Simulation summary

When hcp titanium is calculated with PBEsol, the volume per atom is 17 Å^3/atom. In the lab, Ti (P63/mmc) shows a volume of 17.66 Å³/atom (diffraction).
When Sb4OSe4Te in #8 (-1% biaxial strain in the (100) plane) is calculated with PBE+D3(BJ), the volume per atom is 26 Å^3/atom.
We ran SevenNet-0 (machine-learned potential) on AgPbOF in #129 and found that its volume per atom is 16 Å^3/atom.
When ZB indium phosphide (-3% biaxial strain in the (001) plane) is calculated with PBEsol, the volume per atom is 25 Å^3/atom. Measurements on unstrained InP (F-43m) find a volume of 25.03 Å³/atom (diffraction).